PET-OMat-S (machine-learned potential) predicts that magnesium germanium nitride (space group R3m) has a bulk modulus of 125 GPa.

vdW-DF-cx predicts that Ba<sub>2</sub>CuO<sub>2</sub>F (space group R-3m) (+2% (0001) biaxial strain) has a V/N of 21 A^3/atom.

DFT-LDA gives HgSbOSe (space group C2) an effective mass of electrons of 0.27 m₀.

HSE06 hybrid DFT predicts that tetragonal AGS (-1.2% strain applied along the [110] axis) (remark: without LO-TO splitting) has a highest phonon wavenumber at q = 0 (without LO–TO splitting) of 363 cm⁻¹. In experiments on unstrained AgGaS2 (I-42d), the highest zone-centre phonon is 368.3 cm⁻¹ (E(TO) mode).

HSE06 hybrid DFT gives Rb<sub>6</sub>Cl<sub>2</sub>I<sub>3</sub>Br (space group C2) a calculated bandgap energy of 4.9 eV.

WC gives the sodium rubidium telluride NaRbTe (space group F-43m) a ΔE<sub>f</sub> of -1.0 eV per atom.

HSE06 hybrid DFT predicts that RbFeO<sub>6</sub>Cl (space group P312) has a maximum local spin moment of 1.829 Bohr magnetons.

BLYP gives Au<sub>5</sub>SiP (space group P4/mmm) (remark: doubtful: it includes the strain energy of another functional's geometry) a ΔE<sub>f</sub> of 0.3 eV per atom.

HISS predicts that Ca<sub>2</sub>NI (space group P6<sub>3</sub>/mmc) (at a pressure of 1.5 GPa) has a calculated bandgap energy of 3.9 eV.

r2SCAN meta-GGA gives W<sub>2</sub>Al<sub>2</sub>S<sub>7</sub>O (space group Imm2) a ΔE<sub>f</sub> of -0.9 eV per atom.

r2SCAN meta-GGA predicts that ScZn2GaAl (space group Imm2) (remark: without LO-TO splitting) has a highest phonon wavenumber at q = 0 (without LO–TO splitting) of 298 cm⁻¹.

HSE06 hybrid DFT predicts that Pb<sub>3</sub>SSe<sub>2</sub> (space group P-3m1) has a V/N of 28 A^3/atom.